Calculated properties

Crystal; Space group; lab value; Theory; Result
Ti3AuAl2; P4/mmm; -; DFT-r2SCAN; magnetic moment 0.00 μ_B/atom
hcp Ag; P63/mmc; volume = 17.81 Å³/atom (diffraction); DFT-r2SCAN; atomic volume 17.3 Å3/atom
CaCo2(PO4)2; P-1; -; r2SCAN+U; "density of states effective mass for electrons 20 mₑ; CB effective density of states at 300 K 2.3e+21 per cm³; energy offset of the next same-spin conduction band 0.07 eV; energy offset to the CBM of the other spin channel 0.35 eV; effective mass (holes) 27 mₑ; DOS effective mass m*_DOS (holes) 13 mₑ"
FrNiBr3; P63/mmc; -; r2SCAN+U+rVV10; "shortest Ni–Br bond length 2.57 Å; shortest Fr–Br bond length 3.78 Å"
YRhBi2; I4/mmm; -; DFT-HSE06; computed E_gap 0.00 eV
Sc3N2S; P-3m1; -; DFT-r2SCAN; maximum ρλ over the transport axes 90.8 ×10⁻¹⁶ Ω m²
InSbSe4; P2/m; -; r2SCAN+rVV10; "mean net atomic charge of In from Bader analysis 1.22 e; mean net atomic charge of Sb from Bader analysis 1.24 e; mean net atomic charge of Se from Bader analysis -0.61 e"
YbFe2Si2; I4/mmm; -; DFT-r2SCAN; "maximum ρλ over the transport axes 15.3 ×10⁻¹⁶ Ω m²; spin polarization P of the electric current 52 %"
Ce2Ni5C3; P4/mbm; -; DFT-r2SCAN; "d_NN(C–C) 1.36 Å; shortest Ni–C bond length 1.86 Å; shortest Ce–C bond length 2.80 Å"
Li4FeTaO6; C2; -; r2SCAN+U; "mean net atomic charge of Li from Bader analysis 0.90 e; mean net atomic charge of Fe from Bader analysis 1.88 e; mean net atomic charge of Ta from Bader analysis 2.96 e; mean net atomic charge of O from Bader analysis -1.41 e"
TiW4Cr; C2/m; -; DFT-r2SCAN; "d_NN(W–W) 2.66 Å; shortest W–Cr bond length 2.67 Å; shortest Ti–Cr bond length 2.70 Å"
Li8PtO6; R-3; -; DFT-r2SCAN; "Pugh's ductility index (B/G) 1.59; longitudinal sound velocity v_L 6.58 km s⁻¹; shear sound velocity 3.85 km s⁻¹; mean sound velocity v_m 4.27 km s⁻¹; Debye temperature (Θ_D) 626 K; κ_min 1.9 W/mK"